* SbSO (I4/mmm, no. 139), -2% uniaxial strain along [110]: DFT (r2SCAN) lattice constant a 3.791 Å, lattice constant c 14.43 Å, density 5.439 g/cm³, mean distance to the nearest neighbour 2.195 Å, shortest distance from O to its first shell of neighbours 2.266 Å, longest distance from O to its first shell of neighbours 2.266 Å
* Mg₄ZnS₂Te₃ (Imm2, no. 44): DFT (r2SCAN) static dielectric constant 8
* CoAg2SnSe4 (I-4): DFT (PBEsol) (remark: not the ground state) density of states within about 0.2 eV of the Fermi level 0.386 states/eV per atom, spin polarisation near the Fermi level -46.73 %, largest spin moment on one atom 1.946 μB
* BaMg₂PAs (P3m1, no. 156): vdW-DF3-opt1 calculated smallest direct gap 1.688 eV
* Ti₂CoIr₂CuGa₂ (P4̄m2, no. 115): DFT (r2SCAN) density 11.20 g/cm³, mean distance to the nearest neighbour 2.606 Å, lattice constant a 4.264 Å, lattice constant c 6.050 Å, mean distance from the Co site to its 8 nearest neighbours 2.604 Å
* high-pressure δ-vanadium(V) oxide: hybrid DFT (HSE06) highest zone-centre vibration of the computed cell 1023 cm⁻¹
* Pb₂IrRhN₂ (Pmmm, no. 47): DFT (r2SCAN) (remark: without LO-TO splitting) highest zone-center phonon 834 cm⁻¹
* ZrPSe (Immm): DFT (r2SCAN) calculated band gap 0.0 eV
* strontium hafnate (Imma, no. 74), on the lattice of SrPtO3: DFT (r2SCAN) (remark: without LO-TO splitting) highest zone-center phonon 909 cm⁻¹
* RbSr2O6At (R-3): DFT (LDA) calculated band gap 1.4 eV
* Ta₂NbMo₃C₃ (P3m1, no. 156): DFT (LDA) volume 13 Å³ per atom
* Pt₂Cu₃ (R3̄m, no. 166), +1.2% biaxial strain in the (0001) plane: hybrid DFT (HSE06) volume 14 Å³ per atom
* Ca₃AlO (Pm3̄m, no. 221), +1% uniaxial strain along [110]: DFT (LDA) lowest optical phonon at the zone centre (negative if imaginary) 144.9 cm⁻¹
* Ti₃As₄ (I4̄3d, no. 220): DFT (r2SCAN) formation energy -0.7 eV per atom
* Y₂IrSi (Amm2, no. 38), -1% uniaxial strain along [001]: PET-OMat-S (machine-learned potential) volume 22 Å³ per atom
* SnPtS2Se2 (C2/m): r²SCAN+D3(BJ) formation energy -0.5 eV per atom
* MgVO₃ (Cmcm, no. 63), -0.8% biaxial strain in the (100) plane: DFT (LDA) magnetic moment 0.2 μB per atom
* Ga4B2As3Sb3 (P3m1), +1% biaxial strain in the (0001) plane: N12 energy relative to the unstrained cell 1.780 meV/atom, mean in-plane stress, positive in tension 1.320 GPa
* HfZr₂Ru₃ (P4/mmm, no. 123), -3% uniaxial strain along [001]: AM05 volume 16 Å³ per atom
* BaAg2Br8 (I422), +2% uniaxial strain along [110]: DFT (PBEsol) (remark: without LO-TO splitting) highest zone-center phonon 215 cm⁻¹
* CeCuGe (P6₃/mmc, no. 194): DFT (PBEsol) lowest optical phonon at the zone centre (negative if imaginary) 58.68 cm⁻¹
* Al₂SSe₂ (Cm, no. 8): DFT (r2SCAN) volume 24 Å³ per atom
* Rb₂GaScO₄ (P2/m, no. 10): hybrid DFT (HSE06) calculated band gap 4.7 eV
* 10H-SiC (P3m1), at 8 GPa: Tersoff (force field) volume 10 Å³ per atom; vs lab value: SiC (P3m1) at ambient pressure: volume = 10.34 Å³/atom (diffraction)